Task: estimate the HSE result for Zn2SnGeO6 in R3.
Answer: calculated minimum direct band gap 3.503 eV

Q: What does MACE-MPA-0 (machine-learned potential) give for RuTa in Pm3̄m, No. 221 (at the lattice parameters of ZrRu)?
A: The elastic stiffness constant C11 is 79.03 GPa, the elastic stiffness constant C12 is 147.2 GPa and the elastic stiffness constant C44 is 14.63 GPa.

Q: What does GGA-PBEsol give for silver tantalate (AgTaO₃) in R3̄c, No. 167?
A: The mean electronic dielectric constant ε∞ is 6.988 and the zero-frequency electronic refractive index (directional average) is 2.643.

Task: estimate the GGA-PBE result for ordered Hf₀.₅Zr₀.₅O₂ in P2₁/m, No. 11 (-1% isotropic strain within the (010) plane).
Answer: maximum distance from Hf to its first-shell neighbors 2.075 Å and (010) out-of-plane strain 0.797 %

Task: estimate the LDA result for CdCu3S4 in P3m1.
Answer: V/N 18.1 Å3/atom

Q: What does SCAN give for a sheet of ScGe2SbS5 (+0.5% biaxial strain in its plane) (remark: doubtful)?
A: The conduction band minimum below the vacuum level is 5.69 eV.

Q: What does GGA-PBEsol give for reidite (ZrSiO4) in I41/a?
A: The lowest q = 0 optical phonon frequency ν_opt (minus sign if imaginary) is 197.8 1/cm, the mean electronic dielectric constant ε∞ is 4.591, the zero-frequency electronic refractive index (directional average) is 2.143 and the refractive index difference ne − no is -0.013.
Experimentally, ZrSiO4 (phase not stated) has an electronic permittivity of 3.8 (from refractive index squared). Experimentally, ZrSiO4 (zircon, I41/amd) has a refractive index of 1.96 and a size of the birefringence of 0.059 (at 589 nm).

Task: estimate the HSE06@PBE result for magnesium ditantalate (MgTa₂O₆) in P4₂/mnm, No. 136.
Answer: calculated bandgap energy 4.71 eV
Measurements on it find an optical gap of 4.28 eV (at an unstated temperature, from the absorption edge in transmission, on a single crystal).

Q: What does SCAN give for CeGa₂SbTi₂ in P4mm, No. 99 (P = 2 GPa)?
A: The magnetization M is 0.23 Bohr magnetons per atom.

Q: What does GGA-PBE give for zinc tin trioxide (ZnSnO₃) in R32, No. 155 (at the lattice parameters of CdSnO₃)?
A: The mean nearest-neighbour distance is 2.114 Å and the mean bond length between the Zn site and its 6 nearest neighbours is 2.333 Å.

Q: What does HSE03 give for HfO2 in Pca21?
A: The calculated minimum direct band gap is 6.062 eV.
When HfO2 (phase not stated) is measured, the smallest direct gap is 5.9 eV.

Q: What does GW (G₀W₀@PBE) give for BaTiO3 in Amm2?
A: The calculated minimum direct band gap is 3.938 eV.
When BaTiO3 (tetragonal, P4mm) is measured, the smallest direct gap is 3.13 eV (single crystal, 298 K, from k^2 extrapolation, optical absorption edge).

Q: What does PBE0@PBE give for O₅Sr₂W in Pnma, No. 62?
A: The calculated bandgap energy is 5.25 eV.
As measured, O5Sr2W (Pna21) has a band gap of 4.0 eV (powder, UV-vis diffuse reflectance).

Task: estimate the GGA-PBEsol result for ordered BaZr₀.₅Ti₀.₅O₃ in Pmm2, No. 25.
Answer: V/N 13.7 Å3/atom

Q: What does r2SCANh give for AgF₄Sc in P4/mmm, No. 123 (P = 8 GPa)?
A: The calculated minimum direct band gap is 3.868 eV.

Task: estimate the PET-OMAD-S (machine-learned potential) result for AlGaIn₄P₆ in P3m1, No. 156.
Answer: lowest q = 0 optical phonon frequency ν_opt (minus sign if imaginary) 35.64 1/cm

Task: estimate the r²SCAN result for a sheet of GaOCl.
Answer: ionization energy 8.42 eV

Q: What does MACE-MPA-0 (machine-learned potential) give for Fe₇Ni in Cmmm, No. 65?
A: The shear modulus (VRH average) is 84.86 GPa, the Hill Young's modulus EH is 221.2 GPa, the νH is 0.303, the isotropic aggregate VP is 6.168 km s⁻¹, the aggregate shear-wave velocity VS is 3.278 km s⁻¹ and the θD from the mean sound velocity is 478.8 K.

Task: estimate the GGA-PBE result for MgCdZn2O4 in P1 (P1 order with 60% unlike pairs).
Answer: density 5.144 g cm⁻³, mean nearest-neighbour distance 2.016 Å, unit-cell edge length a 6.376 Å, cell parameter along the b axis 6.756 Å and lattice parameter c 7.984 Å

Q: What does PET-OMat-S (machine-learned potential) give for CoNb₃ in Pm3̄n, No. 223?
A: The ΔHf is -0.03 eV per atom.

Q: What does r²SCAN give for Cd₄Ga₂O₇ in P6₃/mmc, No. 194 (at the lattice parameters of Zn₄Ga₂O₇) (remark: doubtful: so small a gap may close between the k-points)?
A: The calculated bandgap energy is 0.04 eV.

Q: What does LAK give for wurtzite aluminum monophosphide in P6₃mc, No. 186 (-3.6% isotropic strain within the (112̄0) plane)?
A: The directionally averaged hole effective mass (harmonic mean) is 0.541 m₀, the strain energy is 33.10 meV per atom and the ⟨σ∥⟩ (tension positive) is -7.115 GPa.

Q: What does GGA-PBEsol give for AsMgNa in P4/nmm, No. 129?
A: The B0 is 35 GPa.

Q: What does GGA-PBEsol give for ordered Ge₀.₅Sn₀.₅S₀.₅Se₀.₅ in R3m, No. 160 (-1% isotropic strain within the (0001) plane)?
A: The V/N is 22.5 Å3/atom.

Task: estimate the optB88-vdW result for Nb₂ReS₈Ta in P2/m, No. 10.
Answer: N(E) within ~0.4 eV of EF 0.515 states/eV per atom

Task: estimate the SCAN result for Co₂NiSi₆ in Immm, No. 71.
Answer: N(E) within ~0.2 eV of EF 0.195 states/eV per atom

Task: estimate the GGA-PBEsol result for ordered In₀.₇₅Al₀.₂₅N in Pc, No. 7 (+2% biaxial (001) strain at constant perpendicular cell length).
Answer: calculated minimum direct band gap 0.230 eV

Task: estimate the HSE06@PBE result for Br₂LiTl in P4/mmm, No. 123.
Answer: calculated bandgap energy 2.46 eV

Task: estimate the GGA-PBE result for Hf₃O₈Sn in P4/mmm, No. 123.
Answer: ΔHf -2.86 eV per atom

Task: estimate the PET-MAD-S 1.6 (machine-learned potential) result for ordered Ge₀.₅Si₀.₅C in P3m1, No. 156.
Answer: lowest q = 0 optical phonon frequency ν_opt (minus sign if imaginary) 136.6 1/cm

Q: What does MACE-MPA-0 (machine-learned potential) give for CoNi2Cu in P3m1?
A: The shear modulus (VRH average) is 75.30 GPa, the Hill Young's modulus EH is 198.0 GPa, the elastic stiffness constant C11 is 307.1 GPa, the elastic stiffness constant C12 is 151.5 GPa, the elastic stiffness constant C13 is 91.62 GPa and the elastic stiffness constant C33 is 319.6 GPa.

Task: estimate the GGA-PBEsol result for F₂FeO₂Sb in C2/c, No. 15 (P = 2 GPa) (remark: doubtful: the result may have an error that comes from the set-up or the analysis).
Answer: largest on-site spin moment 3.699 μ_B